Computed values

C22H42Si2 (P-1) by r²SCAN+rVV10 => linear pressure coefficient of E_g -159 meV/GPa, calculated V(dE_g/dV) 1.51 eV, calculated dE_g^dir/d ln V 1.51 eV, incompressibility K 9.5 GPa
MnPdAuIn (F-43m) by r2SCAN => magnitude of m_s(Mn) with SOC 4.26 μB, net spin magnetic moment including spin–orbit interaction 4.42 μB per formula unit
Li₂Tl₂NpS₄ (#12) by r2SCAN => magnetic moment at the Np site 2.96 μB
Co2RhIr2 (Cmmm) by r2SCAN => volume 12.9 Å^3/atom
Ba₇B₄Se₁₃ (#15) by r²SCAN+rVV10 => electron density-of-states effective mass 3.2 m0, CB effective density of states at 300 K 1.5e+20 per cm³, gap to the next-higher conduction band 0.02 eV, valence-band hole effective mass 6.8 m0, density-of-states mass m_d* for holes 6.0 m0, effective density of states at the valence band edge at 300 K 3.7e+20 per cm³
InAlCrF₆ (#5) by HSE06 => maximum magnitude of the atomic-sphere moment μ(Cr) 3.16 μB
LaInS₃ (#11) by HSE06 => calculated smallest direct band-gap energy E_g,dir 2.94 eV, bandgap calculated with spin–orbit coupling (SOC) 2.81 eV
Ba₂Pb₃O₈ (#12) by r2SCAN => E_above_hull 2 meV/atom, crystal binding energy relative to isolated atoms 4.40 eV per atom, D_calc 7.37 g/cm^3, ΔH_f (incl. SOC) -1.637 eV per atom
Hf₂ZrNbN (#123) by r2SCAN => ΔH_f -0.77 eV per atom
C5H2Cl3N (P21/c) by r²SCAN+rVV10 => volume 14.4 Å^3/atom; vs measured: volume = 15.49 Å³/atom (298 K, diffraction)
SmNiGe₃ (#65) by r2SCAN => Sm 5d projected DOS at the Fermi level (states/eV per Sm atom) 0.42, Ni 3d projected DOS at the Fermi level (states/eV per Ni atom) 0.31, Ge 4s projected DOS at the Fermi level (states/eV per Ge atom) 0.020, Ge 4p projected DOS at the Fermi level (states/eV per Ge atom) 0.15
CrMnP (#189) by r2SCAN => volume-normalised absorption cross-section of a small spherical particle in water over 400–700 nm 15 μm²/μm³, volume-normalised absorption cross-section of a small spherical particle in water over 700–1350 nm 4.6 μm²/μm³
Ti₃Ta₃Ir₂ (#155), 193Ir Mössbauer parameters by r2SCAN => isomer shift (IS) at the Ir site relative to Ir metal 1.77 mm/s
Ba₂CuAu₄Ga₃ (#115) by r2SCAN => Im ε_inter at ħω = 3 eV 6.4, Im ε_inter at ħω = 5 eV 5.8
RbHgFe₂Br₈ (#2) by r²SCAN+U+rVV10 => distance between the nearest iron and bromine atoms 2.34 Å, distance between the nearest mercury and bromine atoms 2.59 Å, distance between the nearest rubidium and bromine atoms 3.43 Å
NiRhS₄ (#14) by r2SCAN => ρλ along the worst axis 43.4 ×10⁻¹⁶ Ω m²